Computed values

ordered BeSnP1.5As0.5 [C2], +2.4% (001) biaxial strain, out-of-plane dimension fixed by r²SCAN -> energy difference ΔE with respect to the unstrained lattice 13.04 meV atom⁻¹, mean in-plane normal stress in the tension-positive convention 4.040 GPa
V3Ru2Ir [C2/m] by rVV10 -> density of states N(E) averaged over approximately E_F ± 0.2 eV 1.415 states/eV per atom
RbAlS2 [Ama2] by LDA -> E_f -1.40 eV per atom
ordered Al0.5In0.5P0.5As0.25Sb0.25 [P1] by AM05 -> mixing enthalpy with respect to I-4 In4P2AsSb and I-4 Al4P2AsSb 0.419 meV atom⁻¹
ordered Zr0.5Ti0.5AuAl [C2/m] by PET-OMat-S (machine-learned potential) -> cell volume per atom 17.5 Å3/atom
BaY [Cmmm] by PBEsol -> lowest optical phonon frequency at Γ (imaginary shown as negative) -41.09 cm⁻¹
ordered Hf0.5Zr0.25Ti0.25O2 [Cmm2] by PBEsol -> B_0 223 GPa
CaMnSe2O8 [C2/m], cell parameters taken from CaMnS2O8 by HSE06 -> largest atomic spin magnetic moment 4.403 μ_B
PtAl3 [R-3m] by PET-OMat-S (machine-learned potential) -> cell volume per atom 16.0 Å3/atom
Bi2GeS [I-42d] by HSE06 -> calculated band-gap energy 0.00 eV
Ca3Hg2Ga [P4/mmm], cell parameters taken from Ca3Ag2Ga by MACE-MPA-0 (machine-learned potential) (remark: without LO-TO splitting) -> highest Γ-point phonon frequency 169 cm⁻¹
ordered Ba0.5Sr0.5CuAs [P-3m1] by r²SCAN -> E_f -0.93 eV per atom
ZrPt2Se4Te2 [P3m1] by r2SCAN+rVV10+SOC -> E_f -0.70 eV per atom
LaHgHfBi3 [P21/m] by HISS -> cell volume per atom 29.2 Å3/atom
Si4S7O [P1], cell parameters taken from Ge4S7O by r²SCAN -> lowest optical phonon frequency at Γ (imaginary shown as negative) 52.88 cm⁻¹
LuAu2In2 [I4/mmm], cell parameters taken from LaAu2In2 by AM05 -> density of states N(E) averaged over approximately E_F ± 0.2 eV 0.468 states/eV per atom
Sc2Ge [P63/mmc] by PBEsol -> E_f -0.68 eV per atom
Ga2BiPO8 [Cmmm] by r2SCAN+D4 (remark: doubtful: the gap is so narrow that the bands may be inverted) -> effective mass of electrons 0.19 mₑ
Ag2GeMoN4 [I-4] by SOGGA (remark: doubtful: the gap is so narrow that the bands may be inverted) -> effective mass of electrons 0.66 mₑ
Ti4As4Te3Se [C2] by r²SCAN -> avg. distance from Te to its 4 NNs 2.841 Å, avg. distance from Se to its 4 NNs 2.771 Å
LaBiAl2O6 [R3] by r²SCAN (remark: doubtful) -> effective mass of electrons 0.42 mₑ
PdPtAs4 [P21/c] by PET-OMAD-S (machine-learned potential) -> VRH shear modulus G 66.67 GPa, modulus of elasticity (Hill average) 170.7 GPa, highest Γ-point phonon frequency of the simulation cell 267.8 cm⁻¹, mixing enthalpy with respect to Pa-3 PtAs2 and Pa-3 PdAs2 -1.512 meV atom⁻¹, Voigt-Reuss-Hill Poisson ratio ν_VRH 0.281, longitudinal sound speed in the polycrystalline material 4.854 km s⁻¹
CsTlIn2Cl4 [P2/m] by AM05 (remark: doubtful) -> effective mass of electrons 0.45 mₑ
BaTe [Pm-3m], under biaxial strain of -1% in the (001) plane by r²SCAN -> cell volume per atom 37.5 Å3/atom; vs experimental value: unstrained BaTe (Fm-3m): volume = 42.62 Å³/atom (diffraction)